First-principles data

compound	symmetry	case	method	result	lab value
Zn2FeSi	Fm-3m	at 12 GPa	DFT-LDA	DOS within ~0.2 eV of E_F 0.798 states/eV per atom; spin polarization around the Fermi energy -11.81 %; largest atomic spin magnetic moment 0.334 μB	-
beta-lithium aluminum hydride	-	-	GW (G0W0@PBE)	computed min. direct gap 5.632 eV	-
β-BiI	C2/m	-	HSE06@PBE	computed band gap E_g 1.13 eV	band gap 0.09 eV (ARPES)
Heusler Ni2MnGe	Fm-3m	-	DFT (PBE)	net magnetization 0.98 Bohr magnetons per atom	-